{"compound": "strontium yttrium tantalate (Sr2YTaO6)", "space_group": "P2_1/c", "method": "BLYP", "remark": "of the electrons alone, at long wavelengths", "refractive index (RI)": 2.06, "linear birefringence": 0.0109}
{"compound": "KF", "space_group": "Fm-3m", "system": "on the r2SCAN structure", "method": "r²SCAN with independent particles and G0W0's gap, at 589 nm", "refractive index (RI)": 1.36, "linear birefringence": 0.000, "expt.": "refractive index = 1.363 (at 589 nm)"}
{"compound": "terbium phosphate (TbPO4)", "space_group": "I4_1/amd", "method": "HSEsol", "remark": "of the electrons alone, at long wavelengths", "refractive index (RI)": 1.75, "linear birefringence": 0.0968, "expt.": "refractive index = 1.866 (at 589 nm, along c)"}
{"compound": "2H-molybdenum diselenide", "space_group": "P6_3/mmc", "method": "DFT (LDA)", "remark": "of the electrons alone, at long wavelengths", "refractive index (RI)": 3.76, "linear birefringence": 1.13, "expt.": "refractive index = 4.22, size of the birefringence = 1.44 (layered, uniaxial, at 1550 nm, optically negative, spectroscopic ellipsometry)"}
{"compound": "BaTi4O9", "space_group": "Pmmn", "method": "r²SCANh", "remark": "of the electrons alone, at long wavelengths", "refractive index (RI)": 2.21, "linear birefringence": 0.0626, "expt.": "refractive index = 2.38 (orthorhombic, at 589 nm, least principal value)"}
{"compound": "α-chromia", "system": "geometry optimized with r2SCAN", "method": "DFT-HSE06", "remark": "on the structure from r²SCAN, of the electrons alone, at long wavelengths", "refractive index (RI)": 2.29, "linear birefringence": 0.0448, "expt.": "refractive index = 2.4"}
{"compound": "Ta4CaO11", "space_group": "P6_322", "system": "structure relaxed with r2SCAN+D4", "method": "DFT-r2SCAN", "remark": "of the electrons alone, at long wavelengths", "refractive index (RI)": 2.18, "linear birefringence": 0.0577}
{"compound": "indium(I) bromide (InBr)", "space_group": "Cmcm", "method": "revPBE", "remark": "it relaxed far from the starting structure; of the electrons alone, at long wavelengths", "refractive index (RI)": 1.83, "linear birefringence": 0.451}